Calculated properties

- double perovskite TaAlSr2O6, [001] axis strained uniaxially by +2.4%: BEEF-vdW calculated smallest valence-to-conduction band gap at the same k-point 3.564 eV
- Au2BeSiTe4 in I-4, with the lattice vectors of BeAg2SiTe4: HSE06 calculated smallest valence-to-conduction band gap at the same k-point 0.858 eV
- AlP in P4_2/mnm, [001] axis strained uniaxially by +1.5%: PBEsol calculated smallest valence-to-conduction band gap at the same k-point 1.502 eV [experimental value: unstrained AlP (zincblende, F-43m): smallest direct gap 3.63 eV (4 K, optical)]
- In2S3 in Imm2: WC calculated smallest valence-to-conduction band gap at the same k-point 0.798 eV [experimental value: In2S3 (β, I41/amd): smallest direct gap 2.03 eV (300 K, optical)]
- Ge2As2Te5 in P-3m1, -0.8% equibiaxial strain in (10-10): rVV10 calculated smallest valence-to-conduction band gap at the same k-point 0.361 eV
- SnCu2Te3 in Imm2, ε_biax = +1.6% in the (001) plane, all other strains zero: HSE12s (remark: doubtful) calculated smallest valence-to-conduction band gap at the same k-point 0.342 eV
- chalcopyrite MgSiAs2: TPSS calculated smallest valence-to-conduction band gap at the same k-point 1.232 eV [experimental value: optical gap 1.83 eV (at an unstated temperature)]
- BaNa2O2 in P-3m1: B3PW91 calculated smallest valence-to-conduction band gap at the same k-point 4.729 eV